First-principles data

| Crystal | Symmetry | Method | Bulk modulus K [GPa] | measured |
|---|---|---|---|---|
| rock-salt YTe | Fm-3m | DFT (PBEsol) | 70 | bulk modulus 67 GPa (powder, high-pressure energy-dispersive XRD) |